Simulation summary

According to HSE06, rhombohedral TaGaHg₂O₆ in R3̄, No. 148 has a calculated direct gap E_g^dir of 2.63 eV. At the HSE (33% exact exchange) defect energies with PBEsol corrections in mass action level, Be-doped GaAs (10^17.6 cm⁻³) grown at 600 °C with an anion share of 0.5 shows a log10 p (cm^-3) of 17.55. According to r²SCAN+rVV10, trigonal PbCaCl₆ in P312, No. 149 has a V/N of 29.4 Å3/atom. According to HSE (33% exact exchange) defect energies in mass action, Na-doped SnSe (10^20.03 cm⁻³) grown at 700 °C with an anion share of 1 has a log10 p (cm^-3) of 20.06, a log10 of the number of compensating elementary charges per cm³ of 17.11, a log10 of the solubility limit in cm⁻³ of 20.11 and a dopant supersaturation of -0.0325 eV. According to r2SCAN, hexagonal Ni₂SbTe₂ in P6₃mc, No. 186 has a magnetic moment per atom of 0.00 μB/atom. At the PBEsol level, Si: the Si(001) surface with 1 P and 1 H added, and 3 Si removed, structure 25076d shows an energy relative to the starting structure of -2.07 eV. At the r2SCAN level, monoclinic Cd₂K₂O₃ in P2₁/c, No. 14 (remark: without LO-TO splitting) shows an ω_max(Γ) of 557 1/cm. At the r2SCAN level, MoS2: monolayer MoS2 with 1 Mo, 1 O and 2 H added, structure 1a5fab shows an energy relative to the starting structure of -0.66 eV. According to PBEsol, InAs: InAs with 4 As added, in charge state +1, structure 13d643 has an energy relative to the starting structure of 0.65 eV. According to r2SCAN, tetragonal Ni₄YCsAs₄ in P4/mmm, No. 123 has a calculated VBM–CBM gap of 0.00 eV. At the r²SCAN+rVV10 level, the (221) facet of cubic AlLa₃ in Pm3̄m, No. 221 shows a work function φ of 2.85 eV. At the r²SCAN+rVV10 level, the (0001) surface of delafossite AgScO2 in R-3m (another cut) (remark: may be polar) shows a γ_surf of 2.20 J/m². At the r²SCAN+rVV10 level, monoclinic InBaCsTe₃ in C2/m, No. 12 shows a V/N of 44.0 Å3/atom. According to r2SCAN, RbZnF3 in P63/mmc has a magnetic moment per atom of 0.00 μB/atom. According to r2SCAN, CeCoC2 in Amm2 has an E_f of -0.32 eV atom⁻¹. At the r²SCAN+rVV10 level, half-Heusler RhHfSb shows a calculated VBM–CBM gap of 1.25 eV. According to r2SCAN, cubic BiPdLa in F4̄3m, No. 216 has a magnetic moment per atom of 0.00 μB/atom. At the r2SCAN level, fluorite-type lead fluoride shows a self-trapping energy of the hole polaron of 1.37 eV and an ε_STH − ε_VBM of 2.99 eV. At the r2SCAN level, rhombohedral strontium hexafluorotitanate (SrTiF₆) in R3̄m, No. 166 shows a self-trapping energy of the hole polaron of 1.59 eV and an ε_STH − ε_VBM of 4.26 eV. At the r2SCAN level, hexagonal CuBaP in P6₃/mmc, No. 194 shows a ρ_calc of 5.50 g/cc, a decomposition energy (negative if stable) of -59 meV/atom, a cohesive energy E_c of 3.99 eV atom⁻¹ and a N(E_F) of 0.11 per eV per atom. As measured, PbZrF6 (Cmme) has a density of 5.9 g/cm³. According to r2SCAN, PbZrF6 in Cmme has a ρ_calc of 6.07 g/cc, a decomposition energy (negative if stable) of -10 meV/atom and a cohesive energy E_c of 5.25 eV atom⁻¹. At the r2SCAN level, the (112) facet of orthorhombic CdPd₂Sr₂ in Immm, No. 71 shows a γ_surf of 0.67 J/m². According to r²SCAN+rVV10, tetragonal ordered Ga₀.₈Al₀.₂As in I4̄, No. 82 has an E_f of -0.47 eV atom⁻¹. According to r²SCAN+rVV10, the (0001) facet of hexagonal Pt₃BaKSb₃ in P6̄, No. 174 has a work function φ of 2.15 eV. According to PBEsol, AlN: AlN with 3 H added, in charge state +1, structure fff845 has an energy relative to the starting structure of 0.77 eV. At the r2SCAN level, orthorhombic InNi₂Nd₂ in Cmmm, No. 65 shows an E_f of -0.46 eV atom⁻¹. At the r²SCAN+rVV10 level, tetragonal actinium oxybromide (AcOBr) in P4/nmm, No. 129 shows a magnetic moment per atom of 0.00 μB/atom. At the r2SCAN level, orthorhombic NaSiCN₃ in Pca2₁, No. 29 shows an E_f of -0.72 eV atom⁻¹. According to PBE, tetragonal ZrGeSb in P4/nmm, No. 129 has a V/N of 21.4 Å3/atom. Measurements on GaP (F-43m) find a volume of 20.24 Å³/atom (diffraction). According to r2SCAN, zinc-blende gallium phosphide in F4̄3m, No. 216 has a V/N of 20.3 Å3/atom. At the r²SCAN+D4 level, tetragonal titanium nitride fluoride (TiNF) in I4₁md, No. 109 shows a magnetic moment per atom of 0.00 μB/atom. According to PBE, Cu–Hf alloy (Hf content: 0.15%, crystallite size: 60 nm, grain boundary type: Σ5(100) twist) has a self-diffusion activation energy in the solute-covered boundary of 1.05 eV and a segregation energy ΔE_seg of -0.812 eV.